Simulation summary

r²SCAN+rVV10 predicts that demicheleite-(I) (bismuth sulfide iodide) has a static εr of 33.3.

G0W0@r²SCAN (with r²SCAN's spin-orbit coupling added) predicts that KBaInBr4 [Cc] has a theoretical lowest direct G₀W₀ quasiparticle gap including SOC of 5.26 eV and a theoretical energy of the minimum direct gap above Eg in G₀W₀ with SO coupling of 0.12 eV.

DFT-r2SCAN predicts that BaMn2Sb2 [I4/mmm] has a DOS effective mass of electrons mde of 0.66 mₑ, a m*e along the lightest axis of 0.29 mₑ, a maximum directional electron effective mass of 0.93 mₑ, an energy separation to the next conduction band at the CBM of 0.37 eV, a hole density-of-states effective mass of 2.18 mₑ and a minimum eigenvalue of the hole effective-mass tensor of 0.38 mₑ.

r²SCAN+rVV10, averaged at 300 K predicts that MgWN2 [P6_3/mmc] has a ⟨mh*⟩ of 0.39 mₑ.

optB86b-vdW predicts that orthorhombic tin monoselenide [Pnma] has a ΔEf of -0.47 eV atom⁻¹. In the lab, it shows a formation enthalpy of -88.7 kJ/mol (298.15 K).

DFT-HSE06 predicts that Sc3Ni2As3 [Imm2] has a theoretical Eg of 0.00 eV.

DFT-PBEsol gives SrCa2PN [Cc] a ΔEf of -1.03 eV atom⁻¹.

r²SCAN+rVV10 predicts that KTa2S4 [Pmm2] has a photon-energy span of the optically clear window above the lowest-lying plasmon mode of 1.06 eV, a hyperbolic bandwidth of 0.70 eV, a chroma √(a*² + b*²) of 6, a lightness L* of 58, a redness (a*) of 3 and a CIE b* of -6.

r²SCAN+rVV10 gives RbK2Te3 [Cmcm] a magnetic moment per atom of 0.00 μ_B/atom.

DFT-HSE06 predicts that BiCuSCl2 [Cmcm] has a theoretical Eg of 1.70 eV. When BiCuSCl2 (Cmcm) is measured, the band gap is 1.44 eV (polycrystal, optical transmission).

PET-OMAD, anharmonic (SCPH), static frequency at 300 K (on a structure that the potential relaxed and DFT didn't) gives CaHf(BO3)2 [R-3] (temperature: 300) a static-limit frequency of the softest q = 0 optical phonon at 300 K from SCPH with a machine-learned force field of 149 cm^-1.

r²SCAN, of the electrons alone, at long wavelengths gives GeSb2Se4 [R-3m] a birefringence of 1.524 and a refractive index (RI) of 4.779.